- ScGaF6 (Imma, #74), non-spin-polarized: r²SCAN theoretical energy band gap 7.35 eV
- Cs3AgTe (P3m1): HSE theoretical minimum vertical gap between the valence and conduction bands 2.39 eV
- titanium monotelluride (P63/mmc, #194): r²SCAN formation energy -0.76 eV per atom
- TlSr2YCu2O7 (P4/mmm, #123): r²SCAN net magnetization 0.00 μ_B/atom
- Cs2CuP (Cmcm, #63): GGA-PBE density 4.39 g/cm^3, energy above the lowest-energy combination of other phases -12 meV per atom, E_coh 2.39 eV per atom
- LaGdAu (Amm2, #38): r²SCAN largest site-resolved magnetic moment 7.30 Bohr magnetons, volume magnetization μ0M 0.00 T, Fermi-level spin polarization magnitude 0.0 %, min(E_non-FM) − EFM -21 meV per magnetic atom
- BeMnSiO4 (Pc, #7): GGA-PBE density 3.28 g/cm^3, E_coh 5.85 eV per atom
- Li2RhGa (F-43m, #216): r²SCAN mean atomic volume 13.1 A^3/atom; vs measured: volume 13.72 Å³/atom (diffraction)